ferroelectric lithium tantalate (space group R3c), -0.5% uniaxial strain along [11-20]
functional: LDA
V/N: 10 Å^3/atom
experimental value: unstrained LiTaO3 (R3c): volume 10.56 Å³/atom (diffraction)

ZnSe (space group P3m1)
functional: PBE
orientationally averaged effective hole mass (harmonic average): 0.230 mₑ
experimental value: ZnSe (F-43m): hole mass 0.6 m_e (density-of-states)

FeNiO2 (space group Fd-3m)
functional: LDA
remark: not the ground state
mean density of states in a window of roughly ±0.4 eV centred on E<sub>F</sub>: 1.092 states/eV per atom
spin polarisation in the vicinity of the Fermi level: -68.24 %
largest atomic spin magnetic moment: 3.682 μ_B

Ga2AlAs3 (space group P3m1)
functional: MACE-MPA-0+D3(BJ) (machine-learned potential)
K<sub>0</sub>: 79 GPa

Zr<sub>2</sub>Nb<sub>3</sub>C<sub>2</sub>N<sub>3</sub> (space group I4mm)
functional: PBE
calculated energy band gap: 0.0 eV

VSnS4 (space group P2/m), +0.75% biaxial strain in the (100) plane
functional: PBE+D3(BJ)
remark: not the ground state
maximum distance from V to its first-shell neighbors: 2.398 angstrom
ε<sub>⊥</sub> (normal to the (100) plane): -0.727 %

ordered Mg<sub>0.2</sub>Zn<sub>0.8</sub>O (space group I-4m2)
functional: PBEsol
orientationally averaged effective hole mass (harmonic average): 0.600 mₑ

Ni<sub>2</sub>Pd<sub>2</sub>Si<sub>3</sub>Ge (space group Pm)
functional: PET-OMat-S (machine-learned potential)
heat of formation: -0.4 eV per atom

Co4GeSi3 (space group Pm)
functional: PBEsol
magnetic moment: 0.1 μ_B/atom

LaScB2Te6 (space group R-3)
functional: MACE-MPA-0 (machine-learned potential)
remark: doubtful: it relaxed to a cell whose proportions differ from the given one's by over 8%
V/N: 33 Å^3/atom

Zr<sub>2</sub>N<sub>2</sub>O (space group P2<sub>1</sub>/m), +3% biaxial strain in the (001) plane
functional: r²SCAN
remark: without LO-TO splitting
top zone-centre optical mode: 671 cm-1

Sr<sub>2</sub>CaHf<sub>3</sub>O<sub>9</sub> (space group P4/mmm)
functional: r²SCAN
calculated smallest direct gap: 4.571 eV

BaSrPt<sub>2</sub>O<sub>6</sub> (space group P-6m2)
functional: LAK
orientationally averaged effective hole mass (harmonic average): 1.921 mₑ

cadmium iodide (space group R-3m)
functional: r2SCAN+rVV10
G<sub>H</sub>: 9.45 GPa
Young's modulus E in the Hill approximation: 24.27 GPa
elastic tensor component C<sub>11</sub>: 45.57 GPa
elastic tensor component C<sub>12</sub>: 17.12 GPa
elastic tensor component C<sub>13</sub>: 8.46 GPa
experimental value: CdI2 (CdI2 type, P-3m1): shear modulus 8.51 GPa (298 K, Hill average of single-crystal elastic constants, Brillouin scattering)

AlB2-type yttrium diboride, -2% biaxial strain in the (0001) plane
functional: PET-MAD-S 1.6 (machine-learned potential)
remark: without LO-TO splitting
top zone-centre optical mode: 618 cm-1

PbZrO<sub>2</sub>Se (space group P4mm), +2% biaxial strain in the (100) plane
functional: PBE
c-axis lattice parameter: 6.282 angstrom
mass density: 6.620 g/cc
mean NN distance: 2.312 angstrom
shortest center-to-vertex distance in the Se coordination polyhedron: 2.623 angstrom
maximum distance from Se to its first-shell neighbors: 2.623 angstrom
ε<sub>⊥</sub> (normal to the (100) plane): -1.556 %

TaNb3CP3 (space group R3m)
functional: MACE-MPA-0 (machine-learned potential)
G<sub>H</sub>: 64.34 GPa
Young's modulus E in the Hill approximation: 170.2 GPa
elastic tensor component C<sub>11</sub>: 305.0 GPa
elastic tensor component C<sub>12</sub>: 106.0 GPa
elastic tensor component C<sub>13</sub>: 121.0 GPa
elastic tensor component C<sub>33</sub>: 178.9 GPa

AlInO3 (space group R-3c)
functional: PBE
calculated energy band gap: 2.0 eV

Ti3W3SiGe2 (space group P-62m)
functional: r²SCAN
electronic density of states at the Fermi level N(E<sub>F</sub>): 0.772 states/eV per atom

ordered RuGe<sub>0.5</sub>Si<sub>0.5</sub> (space group Pmc2<sub>1</sub>)
functional: MACE-MPA-0 (machine-learned potential)
V/N: 14 Å^3/atom

Si<sub>2</sub>Mo<sub>2</sub>CN (space group Cmmm)
functional: PBEsol
V/N: 12 Å^3/atom

potassium metaantimonate (space group Pm-3m), at 2 GPa
functional: PBEsol
K<sub>0</sub>: 153 GPa

Ba<sub>2</sub>SbTaO<sub>6</sub> (space group P4/mmm)
functional: PW91
remark: doubtful: it includes the strain energy of another functional's geometry
heat of formation: -2.5 eV per atom

ordered Sn<sub>0.25</sub>Ge<sub>0.375</sub>Si<sub>0.375</sub> (space group Cm)
functional: PET-MAD-S 1.6 (machine-learned potential)
Θ<sub>D</sub> (elastic): 322.5 K